Calculated properties

1. CuMg2InSe4 [Cm, #8]: r²SCANh calculated Eg (direct) 0.89 eV, ρ 4.44 g/cc, energy above the convex hull of competing phases 32 meV/atom
2. antimony trisulfide [Pnma, #62]: an independent-particle absorption spectrum (r²SCAN, shifted to HSE06's gap) calculated absorption onset offset E_onset − Eg 0.20 eV, 589 nm birefringence 0.965, real refractive index (589 nm) 4.47; vs experimental value: size of the birefringence 0.37 (stibnite, single crystal, at 431 nm, difference of two measured principal indices), refractive index 4.49 (stibnite, single crystal, at 589 nm, smaller of two measured principal indices)
3. silver titanate [C2/c, #15]: r2SCAN meta-GGA ρ 6.48 g/cc, energy above the convex hull of competing phases 9 meV/atom, cohesive energy Ec 4.89 eV per atom
4. scandium carbodiimide [R-3c, #167]: r2SCAN meta-GGA ΔEf -0.9 eV per atom
5. Pr3BiTe2 [Cmmm, #65]: r²SCAN, with independent particles k_film(365 nm) 1.39, film refractive index at 365 nm 2.76
6. Ir3Si [I4/mcm, #140], (103) facet: r2SCAN meta-GGA surface energy 2.8 J/m2
7. LuMoO4 [P2/c]: r²SCANh maximum local magnetic moment 0.46 Bohr magnetons, magnetisation μ0M 0.00 T, energy of the lowest non-ferromagnetic order relative to the ferromagnetic state -7 meV per magnetic atom
8. SrNdInO4 [I4mm], (110) surface: r2SCAN meta-GGA (remark: 4f levels left out) ionisation energy 5.7 eV
9. sodium zinc orthosilicate [Pc, #7]: HSE06 hybrid DFT volume 13 Å³/atom; vs experimental value: volume 12.51 Å³/atom (diffraction)
10. LiSr2Fe2N3 [C2/c, #15]: r2SCAN meta-GGA bulk modulus B0 78 GPa
11. Sc2CoP [Amm2, #38]: r2SCAN meta-GGA calculated energy band gap 0.0 eV
12. Pb2TeSe [R-3m, #166], (10-17) facet: r²SCAN+rVV10 surface energy 0.4 J/m2